PET-MAD-S 1.6 (machine-learned potential) run on InN6Sc5 [P4/mmm] finished: energy of formation = -1.84 eV per atom
DFT-PBEsol run on wurtzite CdSe [P63mc], at 2 GPa finished: volume = 27.1 Å³ per atom [lab value: CdSe (P63mc) at ambient pressure: volume 28.05 Å³/atom (diffraction)]